DFT (r2SCAN) gives CdTe4V2 (space group C2/m, #12) an electronic density of states near the Fermi level (within about 0.2 eV) of 0.164 states/eV per atom, a spin polarisation in the vicinity of the Fermi level of 70.30 % and a largest single-site spin moment (m_max) of 2.209 μB.
DFT (r2SCAN) predicts that BiKMg (space group P4/nmm, #129) has a highest Γ-point phonon frequency of the simulation cell of 253.3 cm^-1.
DFT (PBEsol) gives Ca3Li2Sr (space group P4mm, #99) (on the lattice of SrCa3Zn2) a ρ(300 K) of 19.6 μΩ·cm.
DFT (PBEsol) predicts that Cl6LiSrTl (space group P312, #149) has a bulk modulus B of 20 GPa.
DFT (r2SCAN) predicts that Ag2AlSr (space group R3m, #160) has a theoretical VBM–CBM gap of 0.00 eV.
hybrid DFT (HSE06) gives Br6CdRbY (space group P312, #149) a V/N of 38.9 Å3/atom.
hybrid DFT (HSE06) gives CaN4Sr (space group C2, #5) a minimum optical phonon frequency ω_min at the Γ point (imaginary modes negative) of 129.0 cm^-1.
DFT (PBEsol) predicts that Ba3Lu4O9 (space group R3, #146) (+2.25% shear strain between [1-100] and [0001]) has a minimum optical phonon frequency ω_min at the Γ point (imaginary modes negative) of 33.25 cm^-1, an average electronic part of the relative permittivity of 4.402 and a directionally averaged long-wavelength refractive index of 2.098.
hybrid DFT (HSE06) gives As3In4N (space group Amm2, #38) a V/N of 24.8 Å3/atom.
GW (G₀W₀@HSE06) predicts that rock-salt ZnO (space group Fm-3m) (+0.75% uniaxial strain along [001]) has a theoretical minimum direct band gap of 4.319 eV. Experiment gives unstrained ZnO (P63mc) a band gap of 3.35 eV (300 K).
HSE03 predicts that AuRh3 (space group P-6m2, #187) (on the lattice of IrRh3) has an electronic density of states near the Fermi level (within about 0.2 eV) of 1.283 states/eV per atom and a mean magnitude of the group velocity on the Fermi surface of 3.689 10⁵ m/s.
r2SCAN+SOC predicts that C2N2Nb3Ti (space group Pmm2, #25) (on the lattice of Nb3VC2N2) has an electronic density of states near the Fermi level (within about 0.2 eV) of 0.346 states/eV per atom.
DFT (r2SCAN) predicts that CTaTi (space group I41md, #109) has a ρph(300 K) in the ab plane of 29.55 μΩ·cm, an e-ph resistivity at 300 K (I ∥ c) of 31.11 μΩ·cm, a total EPC strength λ of 0.405 and an electronic mean free path at T = 300 K of 4.566 nm.
Stillinger-Weber (force field) gives CdHg2S3TeZn (space group Amm2, #38) (+6.75% shear strain between [010] and [001]) a strain energy Es of 12.00 meV atom⁻¹ and a shear stress τ of 2.177 GPa.
hybrid DFT (HSE06) gives ε-Fe (+0.75% biaxial strain in the (11-20) plane) a V/N of 9.7 Å3/atom. When unstrained Fe (Im-3m) is measured, the volume is 11.84 Å³/atom (diffraction).
hybrid DFT (HSE06) predicts that AgBaPd2Pt2 (space group Imm2, #44) has an electronic density of states near the Fermi level (within about 0.2 eV) of 0.328 states/eV per atom.
vdW-DF2 predicts that Au5Se (space group P-62m) has a formation energy from the elements of 0.13 eV per atom.
DFT (r2SCAN) predicts that In2LaMg2YZn4 (space group C222, #21) has a V/N of 21.6 Å3/atom.
MACE-MPA-0 (machine-learned potential) predicts that GeLi2SiSr2 (space group P4mm, #99) has a bulk modulus B of 26 GPa.
hybrid DFT (HSE06) predicts that PbSe3TeZn3 (space group Pm, #6) has a crystallographic density Dx of 5.811 g/cm³, a mean nearest-neighbour distance of 2.544 Å, an a of 6.200 Å, a b of 4.224 Å, a c-axis lattice parameter of 8.443 Å and an interaxial angle β in the conventional cell of 97.02 deg.
DFT (PBEsol) gives CdSe4Zn3 (space group P-4m2, #115) (-0.75% biaxial strain in the (110) plane) a minimum optical phonon frequency ω_min at the Γ point (imaginary modes negative) of 43.05 cm^-1.
PET-OMAD-S (machine-learned potential) gives GeSi11 (space group Pmm2) a VRH shear modulus G of 49.52 GPa, a Young's modulus (Voigt–Reuss–Hill average) of 124.6 GPa, a polycrystalline Poisson's ratio ν (Hill average) of 0.258, an empirically predicted hardness HV of 7.478 GPa, a vL (polycrystal) of 7.630 km s⁻¹ and a polycrystalline shear wave velocity of 4.356 km s⁻¹.
DFT (LDA) gives BBa2BrO3 (space group P321, #150) a conduction-band effective mass of 0.49 mₑ.
PET-OMAD-S (machine-learned potential) gives BiNaSSe (space group R3m, #160) a second-order elastic constant C44 of 25.97 GPa, a polycrystalline Poisson's ratio ν (Hill average) of 0.234, a vL (polycrystal) of 3.469 km s⁻¹, a polycrystalline shear wave velocity of 2.044 km s⁻¹ and a Debye temperature (elastic) of 230.8 K.